Sn3CuBa (I4mm); HSE06; volume 27 Å³/atom
ZrMoSe3Te (P3m1), at 4 GPa; r²SCAN+rVV10; lowest zone-centre optic mode frequency (negative when imaginary) 28.93 cm-1
BaNiPF (P4/nmm), -0.8% biaxial strain in the (001) plane; r²SCAN+SOC; theoretical bandgap 0.0 eV
spinel Ga2MgO4 (Fd-3m); r²SCAN; lattice thermal conductivity at 300 K, averaged over x, y and z 24.35 W/(m K); orientation-averaged phonon thermal conductivity at 300 K for isotopically pure material 24.64 W/(m K); vs lab value: thermal conductivity = 16.26 W/(m K) (spinel, single crystal, 298 K)
beta-cristobalite SiO2 (I-42d), +1.2% shear strain between [110] and [001]; PBEsol; strain energy 0.146 meV atom⁻¹; tangential stress 0.263 GPa
RhRuLaP2 (I-4m2); HSE06; volume 18 Å³/atom
AlNi7 (I4/mmm), +1.5% biaxial strain in the (100) plane; PBEsol; lowest zone-centre optic mode frequency (negative when imaginary) 142.0 cm-1
GaIn2NSb2 (P3m1); MACE-MPA-0 (machine-learned potential) (remark: without LO-TO splitting); highest optical phonon frequency at Γ 519 cm-1
ZrHf2Se2Te4 (P3m1), -0.8% uniaxial strain along [11-20]; r²SCAN+D3(BJ); volume 29 Å³/atom
InScY2N4 (P4/mmm), -1% biaxial strain in the (001) plane; HSE06; volume 13 Å³/atom
Zn2Hg2MgTe5 (R3m); PBEsol; elastic modulus C33 76.41 GPa; elastic modulus C44 13.38 GPa; polycrystalline Poisson's ratio ν (Hill average) 0.335; longitudinal wave velocity of the polycrystalline aggregate 3.196 km s⁻¹; S-wave velocity of the polycrystalline material 1.591 km s⁻¹; elastic Debye temperature θD 168.2 K
HgHfSe2 (R-3m), on the lattice of HfHgS2; SCAN; theoretical bandgap 0.3 eV
HfAsSb (P4/nmm); TM; volume 21 Å³/atom
two-layer pseudowollastonite (CaSiO3), +1.2% uniaxial strain along [001]; PBEsol; static dielectric constant 10; vs lab value: unstrained CaSiO3 (α, C2/c): static permittivity = 6.82 (ceramic, microwave frequency)
Mg2PdIr (Fm-3m); PBEsol; heat of formation -0.5 eV atom⁻¹
AgTi (Pmma), -1.2% biaxial strain in the (010) plane; HSE06; net magnetization 0.8 μB/atom
α-As2Te3 (C2/m), -4.5% uniaxial strain along [001]; rVV10 (remark: without LO-TO splitting); highest optical phonon frequency at Γ 181 cm-1; vs lab value: unstrained As2Te3 (alpha, monoclinic, C2/m): highest zone-centre phonon = 200 cm⁻¹ (powder, 300 K, Raman spectroscopy)
HfPt3S8 (P-3m1), -1.5% biaxial strain in the (0001) plane; MACE-MPA-0+D3(BJ) (machine-learned potential); lowest zone-centre optic mode frequency (negative when imaginary) 20.00 cm-1
AlPtSi (P4/nmm); SevenNet-0 (machine-learned potential); Voigt–Reuss–Hill shear modulus 26.89 GPa; VRH Young's modulus 76.12 GPa; elastic modulus C11 199.7 GPa; elastic modulus C12 126.3 GPa; elastic modulus C13 131.9 GPa; elastic modulus C33 174.5 GPa
Ta (Im-3m); EAM (force field); volume 18 Å³/atom; vs lab value: volume = 18.01 Å³/atom (diffraction)
AuS2Br (C2221); rVV10; volume 27 Å³/atom
Zn2SrP2 (P-3m1); PBEsol+D3(BJ); theoretical smallest direct gap 0.841 eV; vs lab value: smallest direct gap = 1.89 eV (powder, diffuse reflectance)
AuSnSb (P3m1); MS-PBEl; volume 25 Å³/atom
rhombohedral Bi2Te3 (R-3m); rev-vdW-DF2 (remark: without LO-TO splitting); highest optical phonon frequency at Γ 138 cm-1; vs lab value: highest zone-centre phonon = 138.7 cm⁻¹ (rhombohedral tetradymite-type, single crystal, 15 K, polarized Raman)